HSE06 run on monoclinic Zn₄CdS₂Te₃ [Cm] finished: cell volume per atom = 26.2 Å^3/atom
SOGGA run on MgPt4Zn3 [I4/mmm], -1.2% biaxial strain in the (100) plane finished: cell volume per atom = 14.0 Å^3/atom
GGA-PBEsol run on orthorhombic CoMo₅Nb₆ [Immm] finished: cell volume per atom = 15.9 Å^3/atom
MACE-MPA-0 (machine-learned potential) run on Fe4Pt3Pd [Pmmm] finished: cell volume per atom = 14.1 Å^3/atom
GGA-PBEsol run on spinel Rh₂CuSe₄ finished: cell volume per atom = 19.2 Å^3/atom
rev-vdW-DF2 run on monoclinic Ta₄Te₇S [Pm] finished: cell volume per atom = 25.6 Å^3/atom
rev-vdW-DF2 run on trigonal ZrPt₃TeSe₇ [P3m1], -3% uniaxial strain along [11-20] finished: cell volume per atom = 22.4 Å^3/atom
rev-vdW-DF2 run on trigonal Ti₃S₄SeTe [P3m1], at 2 GPa finished: cell volume per atom = 19.4 Å^3/atom
PET-OMAD-S (machine-learned potential) run on triclinic Sn₄SiCGe₄ [P1], +0.5% biaxial strain in the (001) plane finished: cell volume per atom = 23.8 Å^3/atom
GGA-PBEsol run on trigonal Ni₅Rh₄Ru [P3m1], +1.5% biaxial strain in the (0001) plane finished: cell volume per atom = 12.4 Å^3/atom
MACE-MPA-0 (machine-learned potential) run on trigonal In₂PdNi₂ [P3m1] finished: cell volume per atom = 17.0 Å^3/atom
rVV10 run on Zr4FeNiAs2 [Pm] finished: cell volume per atom = 18.2 Å^3/atom
rVV10 run on Pb4Sb6S13 [P1] finished: cell volume per atom = 26.2 Å^3/atom [measured: volume = 25.01 Å³/atom (diffraction)]
MACE-MPA-0+D3(BJ) (machine-learned potential) run on NaSrHfNbO6 [F-43m] finished: cell volume per atom = 13.4 Å^3/atom
rev-vdW-DF2 run on monoclinic MnMg₂Cl₆ [C2/m], spins alternating (010) planes finished: cell volume per atom = 22.1 Å^3/atom
PET-OMat-S (machine-learned potential) run on tetragonal Co₄MoNb₅ [P4/mmm], -1.5% biaxial strain in the (001) plane (remark: doubtful: it relaxed to a cell whose proportions differ from the given one's by over 8%) finished: cell volume per atom = 15.1 Å^3/atom
r²SCAN run on Al2SnN [P63/mmc] finished: cell volume per atom = 15.1 Å^3/atom
PET-MAD-S 1.6 (machine-learned potential) run on trigonal TiW₂SiC₄ [P3m1] finished: cell volume per atom = 12.2 Å^3/atom
GGA-PBEsol run on monoclinic GaNaCl₃Br [Cm] finished: cell volume per atom = 29.6 Å^3/atom
PET-OMat-S+D3(BJ) (machine-learned potential) run on monoclinic CdMg₂Br₆ [C2/m] finished: cell volume per atom = 27.5 Å^3/atom
MACE-MPA-0 (machine-learned potential) run on ScIrRu2 [P4/mmm] finished: cell volume per atom = 15.2 Å^3/atom
HSE06+D3(BJ) run on C5H7N11O6 [P-1] (remark: doubtful: the cell isn't fully relaxed) finished: cell volume per atom = 10.1 Å^3/atom [measured: volume = 9.97 Å³/atom (150 K, diffraction)]
HSE06 run on orthorhombic KRbC₂ [Pmmn] finished: cell volume per atom = 26.5 Å^3/atom
GGA-PBEsol run on tetragonal Pd₃RuGe₂Si₂ [P4mm] finished: cell volume per atom = 14.4 Å^3/atom
rev-vdW-DF2 run on monoclinic PtSnTe₄ [C2/m] finished: cell volume per atom = 28.9 Å^3/atom
SevenNet-l3i5 (machine-learned potential) run on Ru2Ir9Co [P4/mmm], +1% biaxial strain in the (100) plane finished: cell volume per atom = 14.3 Å^3/atom
r²SCAN run on tetragonal ZnPt₃V₂ [P4/mmm] finished: cell volume per atom = 14.1 Å^3/atom
GGA-PBEsol run on hexagonal Cr₅Ge₃C [P6₃/mcm], -1.2% uniaxial strain along [0001] finished: cell volume per atom = 11.5 Å^3/atom
GGA-PBEsol run on tetragonal Ga₅P₂AsSb₂ [I-4m2] finished: cell volume per atom = 23.8 Å^3/atom
rev-vdW-DF2 run on trigonal Mo₂WSe₄Te₂ [P3m1], +3.6% uniaxial strain along [11-20] finished: cell volume per atom = 23.2 Å^3/atom
MACE-MPA-0 (machine-learned potential) run on hexagonal PdFeS₂ [P-6m2], -1% uniaxial strain along [0001] finished: cell volume per atom = 15.3 Å^3/atom
r²SCAN+D4 run on C6Al2Cl10N2S4 [P-1], +1% uniaxial strain along [001] finished: cell volume per atom = 22.0 Å^3/atom [measured: unstrained C6Al2Cl10N2S4 (P-1): volume = 22.63 Å³/atom (293 K, diffraction)]